First-principles data

formula; symmetry; experiment; functional; remark; result
Pt₃Rb₂Te₄; R3̄m; -; r2SCAN; -; volume per atom 35 Å³ per atom
Cs2Li2PbO4; C2/m; -; r2SCAN; -; volume per atom 16 Å³ per atom
B₃CuMn₂O₁₂; C2; -; PBE; -; computed direct band gap 0.61 eV
TiCrGe; P-62m; -; r2SCAN; -; E_f -0.4 eV per atom
HHfP; P6₃/mmc; -; PBE; -; volume per atom 13 Å³ per atom
cubic perovskite CsCaCl3; Pm-3m; -; HSE06; -; volume per atom 32 Å³ per atom
RbTl5S3; Cm; -; r2SCAN+rVV10; -; "calculated density 7.28 g cm⁻³; atomization energy per atom 2.99 eV per atom"
Li₄PbRh₂Zn; I4̄2d; -; r2SCAN; -; magnetization M 0.0 μB/atom
LaNaS₂; I4₁/amd; -; HSE06; -; computed direct band gap 3.31 eV
Br₂Sn; C2/m; Br2Sn (Pnma): density = 4.923 g/cm³, cohesive energy = 2.71 eV per atom (heats of formation); r2SCAN+rVV10; -; "calculated density 4.94 g cm⁻³; ΔE vs. competing phases 13 meV atom⁻¹; atomization energy per atom 2.96 eV per atom"
CrSbTeZn; P6₃mc; -; r2SCAN; -; "calculated density 6.10 g cm⁻³; atomization energy per atom 2.67 eV per atom; density of states at the Fermi level 0.287 per eV per atom"
LiMo2BO8; P2; -; r2SCAN; -; computed energy band gap 2.5 eV
NiO₄Re; P2₁/c; -; r2SCAN; -; "degree of spin polarisation of a current flowing in the best direction 0.0 %; largest altermagnetic splitting between spin-up and spin-down bands 0.00 eV; average AM spin splitting 0.000 eV; energy by which the lowest altermagnetic ordering is favored over its best non-AM competitor -29.5 meV per magnetic atom"
GeZr₃; Cmcm; -; r2SCAN; the magnetic order is undecided; "max. atomic moment 0.05 μB; magnetization 0.03 T; Fermi-level spin polarization magnitude 2 %; min(E_non-FM) − E_FM 0.0 meV per magnetic atom"
Cu₃Mn₄O₁₂Sr; Im3̄; -; derived from a Pourbaix diagram (r2SCAN, with tabulated energies of ions and oxides); -; max. ΔG_pbx per Mn atom (pH 14, 0.6 to 1.5 V) 0.71 eV
Ba₂Co₂O₅; I4/mmm; -; HSE06; -; computed energy band gap 0.0 eV
MgMoO₃; Cc; -; r2SCAN+U; -; volume per atom 11 Å³ per atom
CsO₃Pa; Pm3̄m; -; r2SCAN; -; "calculated density 7.87 g cm⁻³; ΔE vs. competing phases -133 meV atom⁻¹; atomization energy per atom 6.41 eV per atom"
CuF₆Sn; P1̄; -; r2SCAN; -; "calculated density 4.68 g cm⁻³; ΔE vs. competing phases -50 meV atom⁻¹; atomization energy per atom 3.93 eV per atom"
Be₉Ni; R3m; -; r2SCAN; -; incompressibility 136 GPa
I₂LuScSn; P2/m; -; r2SCAN; -; E_f -1.1 eV per atom
CrLa₂O₆; I4̄2m; -; PBE; -; magnetization M 0.0 μB/atom
P₆Sn₂Sr₅; Pbam; -; r2SCAN; -; volume per atom 27 Å³ per atom
P₄Ru; C2/c; P4Ru (r, CdP4 type, P21/c): band gap = 0.38 eV (powder, 300 to 500 K, thermal gap, twice the resistivity activation energy, resistivity vs temperature); HSE06; -; computed energy band gap 1.9 eV